{"formula": "CrMnGaC", "sg": "No. 160", "xc": "GGA-PBE", "ΔHf [eV/atom]": -0.09}
{"formula": "bismuth sesquioxide", "sg": "No. 62", "xc": "r2SCAN+rVV10", "bulk modulus B [GPa]": 31, "experiment": "Bi2O3 (alpha, monoclinic, P21/c): bulk modulus = 85.4 GPa (powder, 300 K, high-pressure synchrotron XRD)"}